Simulation summary

Ruddlesden-Popper barium orthoplumbate [I4/mmm]
functional: G0W0 with spin-orbit coupling
theoretical bandgap energy: 2.70 eV
expt.: optical gap 1.45 eV (from a Tauc plot, at an unstated temperature, by diffuse reflectance, on a powder)

LaInTe2 [R-3m]
functional: HSE
theoretical bandgap energy: 0.58 eV